CuGaGeS4 in I-4 / r2SCAN meta-GGA / formation energy from the elements: -0.58 eV per atom
Ba2O4Se2U in C2/m, no. 12 / r2SCAN meta-GGA / formation energy from the elements: -2.71 eV per atom
K4ZnO2(O2) in C2/m / r2SCAN meta-GGA / formation energy from the elements: -1.30 eV per atom
BaI4 in P-1 / r2SCAN+rVV10 / total magnetic moment per atom: 0.00 μB/atom
Pa3Ir in Pnma / r2SCAN meta-GGA / total magnetic moment per atom: 0.00 μB/atom
NaSbF6 in Fm-3m / r2SCAN+rVV10 / atomic volume: 17.6 Å³ per atom [experimental value: volume = 17.13 Å³/atom (diffraction)]
ZnCl2 in I-42d / r2SCAN+D4 / total magnetic moment per atom: 0.00 μB/atom
Mg3OsH8 in C2 / r2SCAN meta-GGA / Raman scattering efficiency of the strongest peak in the 1800–2800 cm⁻¹ range: 666.0 10⁻⁹ per cm and steradian
CuS2Ti in P63mc, no. 186 / r2SCAN+rVV10 / total magnetic moment per atom: 0.00 μB/atom
Li5Al6H4 in P-3m1, wavelength: 633, thickness: 10 / r2SCAN+rVV10 / C* (CIE L*C*h): 1 / total solar absorptance of a smooth, flat surface: 16 % / visible light transmission (VLT) at 10 nm film thickness: 12 % / width of the photon-energy interval showing hyperbolic behaviour: 0.55 eV / difference in reflectivity between polarization directions at a wavelength of 633 nm: 16 points
LiI3 in P42/m / r2SCAN meta-GGA / atomic volume: 45.3 Å³ per atom
BaFSb in I4/mmm, no. 139 / r2SCAN+rVV10 / total magnetic moment per atom: 0.00 μB/atom
actinium trihydride (AcH3) in P63/m, no. 176 / r2SCAN meta-GGA / atomic volume: 18.2 Å³ per atom
Cl6GePb2 in P212121, no. 19 / HSE06 hybrid DFT / theoretical band gap: 4.45 eV
C3ClSe in P2/c, no. 13 / HSE06 hybrid DFT / theoretical band gap: 2.09 eV
zirconium silicon selenide (ZrSiSe) in P4/nmm, no. 129 / GGA-PBEsol / theoretical band gap: 0.00 eV
TlSbTe2 in R-3m / HSE06 with spin-orbit coupling / HSE06 band gap including spin–orbit coupling: 0.00 eV / E_inv (HSE06, negative for inverted bands): 0.01 eV / topologically nontrivial band gap calculated with HSE06: 0.00 eV
2H-molybdenum sulfide selenide / HSE06 with spin-orbit coupling where it matters / electron effective mass m*: 0.61 mₑ
BePtRu2 in P4mm, no. 99 / r2SCAN meta-GGA / TDDFT reflectance at 58.4 nm: 25.6 % / TDDFT reflectance at 30.4 nm: 1.4 % / TDDFT absorption depth at 58.4 nm: 4.6 nm / TDDFT absorption depth at 30.4 nm: 15.3 nm
SrPb(CO3)2 in R3m / r2SCAN meta-GGA / total magnetic moment per atom: 0.00 μB/atom
CsS3Y2 in P-3m1, no. 164 / r2SCAN meta-GGA / atomic volume: 26.1 Å³ per atom
niobium trisulfide (NbS3) in P21/m, no. 11, wavelength: 633, thickness: 10 / r2SCAN meta-GGA / C* (CIE L*C*h): 9 / total solar absorptance of a smooth, flat surface: 62 % / visible light transmission (VLT) at 10 nm film thickness: 71 % / width of the photon-energy interval showing hyperbolic behaviour: 0.68 eV / difference in reflectivity between polarization directions at a wavelength of 633 nm: 7 points
Ag2Br6Zr in P-31c, no. 163 / r2SCAN+rVV10 / atomic volume: 28.3 Å³ per atom
ScGaOBr2 in Cmcm / r2SCAN+rVV10 / atomic volume: 23.8 Å³ per atom